Simulation summary

crystal; space group; system; observed; theory; remark; theoretical electronic band gap [eV]
wurtzite GaP; P63mc; -; GaP (P63mc): band gap = 2.19 eV (nanostructure, film, 10 K, photoluminescence excitation); HSE03; -; 1.91
GeBiSbS4; I-4m2; at 2 GPa; -; DFT (LDA); -; 0.00
monoclinic O8 Si1 Ti3; P2/m; -; -; HSE03; -; 2.75
As1 Sc1 Se2 Te1; -; atomically thin sheet; -; RPBE; -; 1.23
hexagonal Cd2 Mg1 S3; P63mc; P = 3 GPa; -; DFT-r2SCAN; -; 2.26
orthorhombic HgO; -; -; band gap = 1.9 eV (powder); PBE+D3(BJ); doubtful; 1.10
monoclinic ordered Sn0.5Si0.5O2; Cc; uniaxial strain ε = +2.4% along [010]; -; DFT-r2SCAN; -; 3.69
trigonal Ge4 Si1 Sn1; P3m1; -; -; PBE0; -; 0.00
rhombohedral Cd1 Pb1 Se1 Te1; R3m; -1.5% (0001) biaxial strain, out-of-plane dimension fixed; -; RPBE; -; 0.20
orthorhombic O4 Sc1 Ta1; Cmmm; -; -; r²SCAN0; -; 5.14
rhombohedral Mn2 P2 S3 Se3; R3; biaxially strained by +3% in the (0001) plane; -; r²SCAN0; -; 3.33
orthorhombic Ca1 O2 Pb1; Pmma; -; -; HSE06@PBE; -; 1.95
Sc2Ge2Te5; P-3m1; -4.5% uniaxial strain along [1-100]; -; B3LYP; -; 1.14
monoclinic Al1 Cu2 Ga1 O4; P2/m; -; CuAl0.5Ga0.5O2 (alloy, R-3m): band gap = 2.84 eV (optical absorption); DFT-PBE; -; 1.28
InGa3N4; P-6m2; -; In0.25Ga0.75N (alloy, wurtzite, P63mc): band gap = 2.71 eV (film, spectroscopic ellipsometry); HSE06@PBE; -; 1.71
TiNbO4; I-4m2; at 7.5 GPa; -; DFT-PBE; -; 0.00
SnO2; P42/mnm; on the lattice of RuO2; SnO2 (P42/mnm): band gap = 3.6 eV (n-type); DFT-r2SCAN; -; 3.63
rhombohedral Ag2 Nb1 O6 Ta1; R-3; -; -; DFT-PBEsol; -; 1.49
tetragonal Nb1 O6 Pb2 Ti1; P4/mmm; -; -; BLYP; -; 0.00
Hf1 O2; -; atomically thin sheet; -; HSE03; -; 6.24
zinc-blende PbTe; F-43m; -; PbTe (rock salt, Fm-3m): band gap = 0.19 eV (4 K, earlier experiment); mBJ; -; 1.21
monoclinic ordered GaP0.875Sb0.125; Cm; uniaxial ε_[010] = +4.5%, ε⊥ = 0; -; DFT-PBE; -; 0.25
tetragonal Mg1 O2 Sn1; P4mm; -; -; PBE+D3; -; 1.41
hexagonal Ag1 Li2 P1; P63/mmc; -; -; LDA (VWN); -; 0.00
tetragonal Ba2 O6 Ti1 Zr1; P4/mmm; uniaxial strain ε = -2% along [100]; unstrained Ba2 O6 Ti1 Zr1 (alloy, Pm-3m): band gap = 3.3 eV (diffuse reflectance); DFT-r2SCAN; -; 2.65
ZnNi2O4 spinel; -; -; -; AM05; -; 0.00
trigonal Si7 Sn5; P3m1; +1.6% (10-10) biaxial strain, out-of-plane dimension fixed; -; DFT-HSE06; -; 0.26
monoclinic C5 Pb6 Si1; Cm; -; -; DFT-r2SCAN; -; 0.00
CsCl-type MgPd; -; -; -; DFT-PBEsol; -; 0.00
rhombohedral Co1 Ni1 Si4; R-3m; biaxially strained by +1% in the (0001) plane; -; LDA (VWN); -; 0.00
Mg3Cd4HgSe8; Pm; -; -; B3LYP; -; 2.25
CuPt-ordered GaP0.5As0.5; -; uniaxial ε_[11-20] = +2%, ε⊥ = 0; unstrained GaP0.5As0.5 (alloy, F-43m): band gap = 2.0 eV (300 K); PBE0@PBE; -; 1.90